First-principles data

Within PBEsol, orthorhombic K2Mg3Na2P4Zn in Fmm2 is found to have a polycrystalline transverse sound velocity of 2.866 km s⁻¹ and a Debye temperature ΘD from the average sound velocity of 336.9 K. Within PET-OMat-S (machine-learned potential), tetragonal Au2BaO2 in I4_1/amd is found to have a bulk elastic modulus of 59 GPa. Within LAK, tetragonal HgMg4O5 in I4/m is found to have an average electron effective mass of 0.32 m_e. CdZnO2 in Pmn21 was studied in r²SCAN, where its density equals 6.344 g cm⁻³, its mean nearest-neighbor separation equals 2.019 Å, its lattice parameter along the a axis equals 3.392 Å, its lattice parameter b equals 6.128 Å, its cell length c equals 5.284 Å and its average distance from the O site to its 4 nearest neighbors equals 2.090 Å. delta-tungsten mononitride was studied in HISS, where its computed bandgap energy equals 0.0 eV. trigonal Cd3MgS4 in P3m1 (-1.5% axial strain in the [0001] direction) was studied in r²SCAN, where its computed bandgap energy equals 2.0 eV. orthorhombic GaIn2Pd3Rh3Zn3 in Cmm2 was studied in r²SCAN, where its V/N equals 15 Å³ per atom. When MoNb2Ti (alloy, Im-3m) is measured, the electron–phonon coupling constant is 0.55 (by McMillan's formula, McMillan formula from Tc and Debye temperature). Within PBEsol, cubic MoNb2Ti in F-43m is found to have an electron-phonon coupling constant λ of 1.294 and an electron mean free path λ (300 K) of 2.176 nm. Within PBEsol+SOC, KRhSe2 in R3m is found to have an average electron effective mass of 0.31 m_e. trigonal C6MoSi4W in P3m1 was studied in r²SCAN (remark: without LO-TO splitting), where its ω_max(Γ) equals 817 cm^-1. Within LDA, trigonal SeTeZn2 in P3m1 is found to have a polycrystalline shear modulus in the Voigt-Reuss-Hill approximation of 27.92 GPa, a Young's modulus (Voigt–Reuss–Hill average) of 72.85 GPa, a C11 of 101.5 GPa, a C12 of 45.98 GPa and a C13 of 35.51 GPa. Al4NP2As in P-4m2 was studied in LDA, where its C33 equals 127.5 GPa, its C44 equals 64.38 GPa, its Poisson's ratio (Voigt–Reuss–Hill average) equals 0.273, its empirical-model Hv equals 8.052 GPa, its longitudinal sound velocity vl (polycrystalline) equals 7.445 km s⁻¹ and its polycrystalline transverse sound velocity equals 4.159 km s⁻¹. In3Al2N4Sb in R3m was studied in optB88-vdW, where its mean density of states in a window of roughly ±0.2 eV centred on EF equals 0.134 states/eV per atom. CdPbTeO6 in P312 was studied in PBEsol, where its polycrystalline shear modulus in the Voigt-Reuss-Hill approximation equals 38.37 GPa, its Young's modulus (Voigt–Reuss–Hill average) equals 103.0 GPa, its C11 equals 220.9 GPa, its C12 equals 128.1 GPa and its C13 equals 64.10 GPa. trigonal N2SeTh2 in P-3m1 (+1% axial strain in the [1-100] direction) was studied in r²SCAN, where its total energy per atom referenced to zero strain equals 0.951 meV/atom and its uniaxial stress (+ tensile, − compressive) equals 1.498 GPa. rhombohedral InO6YZn3 in R3m was studied in SevenNet-l3i5+D3(BJ) (machine-learned potential), where its polycrystalline shear modulus in the Voigt-Reuss-Hill approximation equals 39.91 GPa, its Young's modulus (Voigt–Reuss–Hill average) equals 107.9 GPa, its C11 equals 194.5 GPa, its C12 equals 124.5 GPa, its C13 equals 72.37 GPa and its C33 equals 175.4 GPa. tetragonal AlGaP2 in P-4m2 (under +4.5% shear between [100] and [001]) was studied in PBEsol, where its total energy per atom referenced to zero strain equals 8.042 meV/atom and its shear stress τ equals 2.821 GPa. Within HSE06, MgZnSi in P-62m is found to have a bulk elastic modulus of 70 GPa. tetragonal AsSiSrZn2 in I4mm was studied in r²SCAN, where its computed bandgap energy equals 0.0 eV. tetragonal AlRhZn2 in I-4m2 was studied in PET-OMat-S (machine-learned potential), where its V/N equals 14 Å³ per atom. tetragonal Cd4SeTe4Zn in I-4m2 (-1.5% biaxial strain parallel to (001)) was studied in r²SCAN, where its computed bandgap energy equals 1.1 eV. orthorhombic InN6Sc5 in Pmmm was studied in r²SCAN (remark: doubtful), where its average electron effective mass equals 0.31 m_e. Within PBEsol, Na2GeBr2Cl2 in Cmmm is found to have an average electron effective mass of 0.51 m_e. tetragonal O8ScV2Y in I-4 was studied in HSEsol, where its computed bandgap energy equals 4.0 eV. Within HSE06, tetragonal LiTi2 in I4/mmm is found to have a mean density of states in a window of roughly ±0.2 eV centred on EF of 0.389 states/eV per atom and an average electron speed at the Fermi level of 4.237 10⁵ m/s. monoclinic La2O6SnTi in P2_1/c was studied in SevenNet-l3i5 (machine-learned potential), where its V/N equals 15 Å³ per atom. orthorhombic Ge3SiSn in Imm2 was studied in r2SCAN+rVV10, where its V/N equals 24 Å³ per atom. Nb in Im-3m (+1.5% uniaxial strain along [001], other dimensions held) was studied in HSE06, where its mean density of states in a window of roughly ±0.2 eV centred on EF equals 1.264 states/eV per atom and its average electron speed at the Fermi level equals 6.632 10⁵ m/s. trigonal MoReS6Ti in P3m1 was studied in r2SCAN+D3(BJ), where its wavenumber of the lowest-lying optical phonon at the Brillouin zone centre (negative if imaginary) equals 26.73 cm^-1. Within SOGGA, Ta4AsP3 in Cm is found to have an E_f of -0.9 eV/atom. monoclinic AsCaClO2 in P2_1/m was studied in r²SCAN, where its hole effective mass mh* harmonically averaged over directions equals 1.371 m_e. AlLaCu in P4/nmm was studied in PBEsol, where its C33 equals 79.05 GPa, its C44 equals 7.43 GPa, its Drude ħω_p (rms average over x, y and z) equals 4.219 eV, its ħω_p,ab equals 4.666 eV, its Drude plasma energy ħω_p along the c axis equals 3.142 eV and its directionally averaged resistivity–mean free path product equals 13.25 10⁻¹⁶ Ω m².